sodium perchlorate (#215)
functional: r2SCAN
calculated smallest direct band-gap energy Eg,dir: 6.54 eV

ferroelectric KDP (monopotassium phosphate)
functional: HSE06
calculated smallest direct band-gap energy Eg,dir: 7.56 eV
experimental value: KH2PO4 (tetragonal paraelectric, I-42d): band gap 7.6 eV

BeMnSrAs2 (#129)
functional: r2SCAN+rVV10
largest local moment: 3.75 μB
saturation magnetic polarisation Js: 0.00 T
energy of the lowest non-ferromagnetic order relative to the ferromagnetic state: -499 meV per magnetic atom

Cr3MnO6 (#73)
functional: r2SCAN
calculated smallest direct band-gap energy Eg,dir: 1.04 eV

Cr4SiB4 (Immm)
functional: PBE
density ρ: 5.94 g cm⁻³
ΔE vs. competing phases: 24 meV/atom
energy of cohesion: 5.58 eV atom⁻¹
total DOS at the Fermi energy: 0.46 per eV per atom

lithium beryllium silicate (#82)
functional: derived from r2SCAN and from AFQMC on cohesion (with the RPA's size correction)
cohesive energy density (CED) by auxiliary-field QMC: 0.650 eV/Å³

Ga2MnTc (#225)
functional: PBE
enthalpy of formation: -0.07 eV atom⁻¹

Tl2MoCl6 (I4/mmm)
functional: r2SCAN+rVV10
largest local moment: 1.32 μB
saturation magnetic polarisation Js: 0.00 T
energy of the lowest non-ferromagnetic order relative to the ferromagnetic state: -8 meV per magnetic atom

Cs3OCN (#161)
functional: r2SCAN
density ρ: 3.95 g cm⁻³
ΔE vs. competing phases: 137 meV/atom
energy of cohesion: 3.61 eV atom⁻¹

Ti2NaSe2S (#164)
functional: r2SCAN
net magnetization: 0.00 μB per atom

Co2La3N3 (#139)
functional: r2SCAN
density ρ: 7.01 g cm⁻³
ΔE vs. competing phases: 102 meV/atom
energy of cohesion: 5.49 eV atom⁻¹
total DOS at the Fermi energy: 0.26 per eV per atom

vanadium antimonate (#109)
functional: r2SCAN+rVV10
largest local moment: 1.50 μB
saturation magnetic polarisation Js: 0.36 T
energy of the lowest non-ferromagnetic order relative to the ferromagnetic state: 2 meV per magnetic atom

Zn5Au4Ir (#83)
functional: r2SCAN
density ρ: 14.24 g cm⁻³
ΔE vs. competing phases: 3 meV/atom
energy of cohesion: 3.04 eV atom⁻¹
total DOS at the Fermi energy: 0.26 per eV per atom

Tb2O2ICl (P4mm)
functional: optB86b-vdW
remark: 4f levels left out
E_exf per unit area: 21.4 meV/Å²
monolayer ionization potential: 6.28 eV
calculated monolayer Eg,dir − Eg: 0.19 eV
calculated Eg(monolayer) − Eg(bulk): 0.03 eV
vacuum-level shift from one side of a freestanding layer to the other: 0.05 eV

Hf3CoB3 (Cmcm)
functional: r2SCAN
density ρ: 12.09 g cm⁻³
ΔE vs. competing phases: 151 meV/atom
energy of cohesion: 6.71 eV atom⁻¹
total DOS at the Fermi energy: 0.46 per eV per atom

Pd2YLu2 (#156)
functional: r2SCAN
net magnetization: 0.00 μB per atom

Ni2ScSi (#194)
functional: r2SCAN
net magnetization: 0.00 μB per atom

HfCoLu2O6 (#14)
functional: r2SCAN+U
remark: the magnetic order is undecided
net magnetization: 0.30 μB per atom

RhNaO2 (#227), gap: G0W0, wavelength: 589, thickness: 500
functional: r2SCAN with independent particles and G0W0's gap, at long wavelengths
long-wavelength refractive index (IPA): 2.34
IPA birefringence Δn(0) in the static limit: 0.000

NiLaBa2O5 (#46)
functional: r2SCAN+U
net magnetization: 0.00 μB per atom

caesium antimonide (#194)
functional: PBE
cell volume per atom: 57.8 Å³ per atom

Ca2Hf3Zr2O12 (P-1)
functional: PBE
calculated energy band gap: 4.12 eV

Na2CsBP2 (#139)
functional: G0W0 with the Bethe-Salpeter equation (from r2SCAN)
calculated Eg^opt (G0W0+BSE): 3.00 eV
lowest direct exciton energy (G0W0+BSE): 3.06 eV
calculated exciton binding energy Eb accounted for in the optical band gap: 0.57 eV

TaAgS3 (#63)
functional: r2SCANh
cell volume per atom: 18.6 Å³ per atom
experimental value: volume 18.39 Å³/atom (diffraction)

AlLi2RbF6 (#71)
functional: r2SCAN
cell volume per atom: 12.8 Å³ per atom

CoFe3Lu2 (#53)
functional: r2SCAN
enthalpy of formation: -0.16 eV atom⁻¹

AlLi6 (#166)
functional: PBE
density ρ: 0.90 g cm⁻³
ΔE vs. competing phases: 15 meV/atom
energy of cohesion: 1.93 eV atom⁻¹
total DOS at the Fermi energy: 0.46 per eV per atom

Cr2VSi (#225)
functional: r2SCAN
cell volume per atom: 12.4 Å³ per atom

Co5Mn4Ti (#123)
functional: PBE
net magnetization: 1.72 μB per atom

Gd3In (Pm-3m)
functional: r2SCAN
incompressibility: 48 GPa

MnLi2O2 (#71)
functional: r2SCAN
calculated energy band gap: 1.14 eV

MoMn2Cl6 (#58)
functional: r2SCAN+U
density ρ: 3.21 g cm⁻³
ΔE vs. competing phases: 89 meV/atom